Simulation summary

According to PET-OMAD-S+D3(BJ) (machine-learned potential), MgCdTe2 (space group P-4m2) (+1.2% biaxial strain in the (001) plane) has a volume of 32.7 Å³ per atom.

At the LDA (VWN) level, AgPtNiZn (space group I-4m2) shows a density of states within about 0.2 eV of the Fermi level of 0.608 states/eV per atom and a mean Fermi velocity of 4.939 10⁵ m/s.

At the r2SCAN meta-GGA level, BaZrN2 (space group I-42d) shows a density of 5.481 g/cm³, a mean distance to the nearest neighbour of 2.250 Å, a lattice constant a of 6.006 Å, a lattice constant c of 8.621 Å and a mean distance from the Zr site to its 4 nearest neighbours of 2.079 Å.

In experiments on SrHfO3 (Pnma), the band gap is 6.1 eV (film, spectroscopic ellipsometry). According to HSE06 hybrid DFT, tetragonal SrHfO3 has a calculated smallest direct gap of 5.713 eV.

According to Stillinger-Weber (force field), CdHgSTe (space group Pm) has a bulk modulus of 50 GPa.

At the DFT (PBEsol) level, Fe5Ge (space group P-3m1) (remark: without LO-TO splitting) shows a highest zone-center phonon frequency of 297 cm⁻¹.

According to B3LYP, YCuSnSe2S (space group Cc) (-1.2% biaxial strain in the (100) plane) has a calculated band gap of 2.49 eV.

According to rVV10, TaMn4Ru (space group F-43m) (+2% biaxial strain in the (111) plane) has a volume of 12.9 Å³ per atom.

According to LDA (VWN), Sr5MgO6 (space group C2/m) (+1% biaxial strain in the (100) plane) has a calculated smallest direct gap of 3.298 eV.

At the HISS level, ZrCoZn (space group Cmcm) (+1.6% uniaxial strain along [001]) shows a density of states within about 0.2 eV of the Fermi level of 0.396 states/eV per atom, an energy relative to the unstrained cell of 2.116 meV/atom and a uniaxial stress, positive in tension of 2.738 GPa.

According to r2SCAN meta-GGA, Cu3Sn4 (space group C2/m) (on the lattice of Au3Sn4) (remark: without LO-TO splitting) has a highest zone-center phonon frequency of 123 cm⁻¹.

According to r2SCAN meta-GGA, GeSi2 (space group P-3m1) (at 1.5 GPa) (remark: without LO-TO splitting) has a highest zone-center phonon frequency of 505 cm⁻¹.

At the HSE06 hybrid DFT level, InAlSe3 (space group Cc) shows a mean distance from Al to its 4 nearest neighbours of 2.408 Å.

At the DFT-LDA level, KLi3TiS4 (space group P-43m) shows a formation energy of -1.50 eV per atom.

At the r2SCAN+D3(BJ)-ATM level, Y2AgP2O (space group C2/m) shows a formation energy of -1.86 eV per atom.

At the HSE06 hybrid DFT level, Ru7Cu (space group Fm-3m) (remark: doubtful) shows a density of states within about 0.2 eV of the Fermi level of 1.080 states/eV per atom.